Computed values

Re$_2$O$_5$(SO$_4$)$_2$ [Pbcm] / HSE06 / calculated minimum direct band gap: 3.69 eV / calculated band gap with SOC: 3.58 eV / calculated direct band gap with SOC: 3.58 eV
Sn3Te2S [C2/c] / r2SCAN+rVV10 / interband part of Im ε(ω) at a photon energy of 0.5 eV: 7.7 / interband part of Im ε(ω) at a photon energy of 0.75 eV: 17 / interband part of Im ε(ω) at a photon energy of 1 eV: 26 / interband part of Im ε(ω) at a photon energy of 1.25 eV: 38 / interband part of Im ε(ω) at a photon energy of 1.5 eV: 45 / interband part of Im ε(ω) at a photon energy of 2 eV: 44
Ti$_2$CuZn$_6$ [Cmmm] / r2SCAN / Fermi-level DOS projected onto Ti 3d orbitals (per eV per Ti atom): 1.49 / Fermi-level DOS projected onto Cu 3d orbitals (per eV per Cu atom): 0.081 / Fermi-level DOS projected onto Zn 3d orbitals (per eV per Zn atom): 0.012
SrPtN [P4$_2$/mmc] / r2SCAN / unscreened plasma frequency: 4.70 eV / Fermi velocity v$_F$ (rms): 7.42 ×10⁵ m/s / ρλ: 16.7 ×10⁻¹⁶ Ω m² / ω$_p$,min: 1.03 eV / ħω_p (max): 5.71 eV / product of resistivity and electron mean free path along the most favourable axis: 11.3 ×10⁻¹⁶ Ω m²
SrGaGe [P6$_3$/mmc] / r2SCAN (remark: metallic, and in good metals electrons carry most of the heat) / Wiedemann–Franz estimate of κ$_e$ at T = 300 K: 7.0 W m⁻¹ K⁻¹ / B/G: 1.28 / longitudinal speed of sound: 4.50 km/s / speed of sound (transverse waves): 2.79 km/s / v$_m$: 3.07 km/s / T$_D$: 313 K / minimum lattice thermal conductivity κ$_{min}$: 0.66 W m⁻¹ K⁻¹; vs lab value: SrGaGe (alloy, P6/mmm): Debye temperature = 250 K (calorimetric, T^3 term of normal-state low-temperature heat capacity)
CmZn3As3 [R-3] / r2SCAN / hull distance: 0.0 meV/atom / cohesive energy E$_c$: 3.04 eV atom⁻¹ / ρ$_{calc}$: 7.30 g cm⁻³ / total moment μ$_{tot}$: 0.00 μB per formula unit / SOC-corrected formation energy: -0.636 eV atom⁻¹
Zr$_4$PtCu [P4/mmm] / r2SCAN / density of states at the Fermi energy including spin-orbit interaction: 0.62 per eV per atom / E$_{coh}$ with spin-orbit coupling: 5.66 eV atom⁻¹
Ti$_3$NiIr$_2$Zn$_2$Al [Amm2] / r2SCAN / volume magnetization μ$_{0M}$: 0.017 T / spin polarization at the Fermi level: -1 %
Y2ScSe4 [Imma] / r2SCAN+rVV10 / reflectance at 450 nm: 29 % / reflectance at 550 nm: 19 % / reflectance at 633 nm: 14 % / reflectance at 650 nm: 14 %
Hf$_3$Pd$_3$Sb$_4$ [I$\bar{4}$3d] / r2SCAN / mean Bader charge on hafnium atoms: 1.72 e / mean Bader charge on palladium atoms: -1.18 e / mean Bader charge on antimony atoms: -0.41 e
Pb$_2$B$_2$S$_5$ [P4$_1$2$_1$2] / r2SCAN / shear modulus G: 19.2 GPa / modulus of elasticity in tension: 49.9 GPa / Poisson's coefficient ν: 0.30 / ρ$_{calc}$: 5.37 g cm⁻³ / modulus of hydrostatic compression: 41.3 GPa / A^U: 0.23; vs lab value: Pb2B2S5 (monoclinic): density = 5.75 g/cm³ (X-ray density)
MgRhAuIn [P4mm] / r2SCAN / spectral width of the hyperbolic regime: 0.00 eV / mean imaginary part of the interband dielectric function from 800 to 2500 nm: 39